- ZnCd3Se4 (space group P-43m): mBJ direction-averaged hole mass mh (harmonic mean) 0.414 m₀
- FeNiSb6 (space group C2/m, monoclinic): GGA-PBE maximum local spin moment 0.000 Bohr magnetons
- YPt2Ga2 (space group I4/mmm): PET-OMat-S (machine-learned potential) cell volume per atom 18.4 Å³/atom
- InGaAl2O6 (space group Cm, monoclinic): HSE calculated energy band gap 4.66 eV
- NaLiBa2As2 (space group P-62m): PET-OMat-S (machine-learned potential) (remark: without LO-TO splitting) highest phonon wavenumber at q = 0 (without LO–TO splitting) 289 cm-1
- FeB2 (space group Pnma), -2% biaxial strain in the (010) plane: PET-OMat-S+D3(BJ) (machine-learned potential) cell volume per atom 6.8 Å³/atom; vs experiment: unstrained FeB2 (P6/mmm): volume 8.12 Å³/atom (diffraction)
- BiSbS3, two-dimensional crystal: GGA-PBEsol (remark: doubtful) IP 6.09 eV
- tin nitride (space group P31c, trigonal): GGA-PBE (remark: doubtful: it includes the strain energy of another functional's geometry) formation energy 0.32 eV per atom